Simulation summary

Task: estimate the r²SCAN result for the (10-10) face of hexagonal GaTi2 (space group P63/mmc, #194) (thickness t = 15.5 Å).
Answer: calculated band gap 0.00 eV

Measurements on Al2O3 (C2/m) find a band gap of 7.4 eV (θ).
Q: What does HSE06@PBE give for theta-Al2O3 (space group C2/m)?
A: The calculated band gap is 6.59 eV.

Task: estimate the r²SCAN result for a sheet of ordered ZrSTe0.75Se0.25.
Answer: calculated band gap 0.00 eV

Q: What does HSE06 give for a sheet of tungsten disulfide?
A: The calculated band gap is 2.45 eV.

Task: estimate the PBE0@PBE result for orthorhombic ordered Sn0.5Si0.5O2 (space group C2221, #20).
Answer: calculated band gap 5.61 eV

In experiments on MoO3 (orthorhombic alpha-MoO3, Pnma), the band gap is 3.2 eV.
Task: estimate the PBEsol0 result for ReO3-type molybdenum trioxide (space group Pm-3m, #221).
Answer: calculated band gap 1.44 eV

Experimentally, bulk GeS0.5Se0.5 (alloy, Pnma) has a band gap of 1.38 eV (polarised absorption and photoreflectance).
Q: What does LDA give for a sheet of monoclinic ordered GeS0.5Se0.5 (space group P21/m, #11) (1-layer)?
A: The calculated band gap is 0.95 eV.

Task: estimate the GW (G₀W₀@PBE) result for Li9PN2 (space group R-3m).
Answer: calculated band gap 1.63 eV

Q: What does PW91 give for orthorhombic ordered K0.5Li0.5TaO3 (space group Pmm2, #25)?
A: The calculated band gap is 2.19 eV.

In experiments on GaP0.5As0.5 (alloy, F-43m), the band gap is 2.05 eV.
Q: What does r²SCAN give for CuPt-ordered GaP0.5As0.5 (space group R3m, #160)?
A: The calculated band gap is 0.68 eV.

Task: estimate the PBE result for the (11-20) surface of TiCu (space group P-6m2) (4.1 Å film).
Answer: calculated band gap 0.00 eV

Experiment gives Bi2Se3 (phase not stated) a band gap of 0.3 eV (bulk, approximate).
Q: What does LDA give for orthorhombic bismuth selenide?
A: The calculated band gap is 0.92 eV.